First-principles data

1. CaAl2Si2-type BaMg$_2$As$_2$: r2SCAN bulk elastic modulus 49 GPa
2. SnWO4 (space group Pnna): r2SCAN+rVV10 bulk elastic modulus 89 GPa; vs lab value: bulk modulus = 73.6 GPa (synchrotron powder XRD in a diamond-anvil cell)
3. monoclinic RbKMn$_2$Ga$_4$(PO$_4$)$_6$·4H$_2$O (space group C2, #5): r2SCAN+U bulk elastic modulus 78 GPa
4. CeCr2Al20 (space group Fd-3m): r2SCAN bulk elastic modulus 93 GPa
5. CaBi4O8 (space group P-1): r2SCAN bulk elastic modulus 58 GPa
6. monoclinic Ca$_2$TcN$_3$ (space group C2/c, #15): r2SCAN bulk elastic modulus 120 GPa
7. monoclinic SrSn$_3$S$_4$ (space group Pm, #6): r2SCAN+rVV10 bulk elastic modulus 42 GPa
8. tetragonal HfTaSe (space group P4/nmm, #129): r2SCAN+rVV10 bulk elastic modulus 79 GPa
9. orthorhombic BiO(NO$_3$) (space group Aem2, #39): r2SCAN+D4 bulk elastic modulus 35 GPa
10. rock-salt ZrC (space group Fm-3m): r2SCAN bulk elastic modulus 231 GPa; vs lab value: bulk modulus = 223 GPa (cubic, polycrystal, 293 K)
11. tetragonal Sr$_7$Cu$_8$InO$_{16}$ (space group I$\bar{4}$m2, #119): r2SCAN+U bulk elastic modulus 118 GPa
12. Ca$_3$Al$_2$Ge$_3$O$_{12}$ garnet: r2SCAN bulk elastic modulus 155 GPa
13. orthorhombic LuSn$_3$ (space group Cmcm, #63): r2SCAN bulk elastic modulus 64 GPa
14. V (space group Im-3m): PBEsol bulk elastic modulus 197 GPa; vs lab value: bulk modulus = 160 GPa (298 K)
15. hexagonal ThMn$_2$Co$_3$ (space group P6/mmm, #191): r2SCAN bulk elastic modulus 128 GPa
16. Mg6Pt5Zn (space group P2/m): r2SCAN bulk elastic modulus 115 GPa
17. orthorhombic K$_2$CuVSe$_4$ (space group Fddd, #70): r2SCAN bulk elastic modulus 21 GPa
18. tetragonal Y$_{11}$Ge$_{10}$ (space group I4/mmm, #139): r2SCAN bulk elastic modulus 78 GPa
19. Ti4N (space group C2/m): r2SCAN bulk elastic modulus 151 GPa
20. tetragonal Zr$_4$PtGa (space group P4/mcc, #124): r2SCAN bulk elastic modulus 126 GPa
21. Hf5Pb3B (space group P63/mcm): r2SCAN bulk elastic modulus 112 GPa
22. Mg8Al8SbO8N7 (space group P1): r2SCAN bulk elastic modulus 138 GPa
23. monoclinic HgGeS (space group P2$_1$/m, #11): r2SCAN bulk elastic modulus 17 GPa
24. FeNbO4 (space group C2/m): r2SCAN bulk elastic modulus 177 GPa
25. orthorhombic ScZr$_2$N$_3$ (space group Immm, #71): PBEsol bulk elastic modulus 252 GPa
26. Ta2Ni7 (space group C2/m): r2SCAN bulk elastic modulus 240 GPa
27. tetragonal Ag$_2$BeSnSe$_4$ (space group I$\bar{4}$, #82): r2SCAN+rVV10 bulk elastic modulus 59 GPa
28. Ba7Mn6O19 (space group C2/m): r2SCAN bulk elastic modulus 112 GPa
29. triclinic Lu$_{12}$CoTa$_3$O$_{28}$ (space group P1, #1): r2SCAN bulk elastic modulus 158 GPa
30. tetragonal Lu$_2$Be$_2$SiO$_7$ (space group P$\bar{4}$2$_1$m, #113): r2SCAN+rVV10 bulk elastic modulus 182 GPa
31. hexagonal Hf$_3$V$_2$Ge$_3$ (space group P6$_3$/mcm, #193): r2SCAN bulk elastic modulus 142 GPa
32. cubic SmHO (space group F$\bar{4}$3m, #216): r2SCAN bulk elastic modulus 127 GPa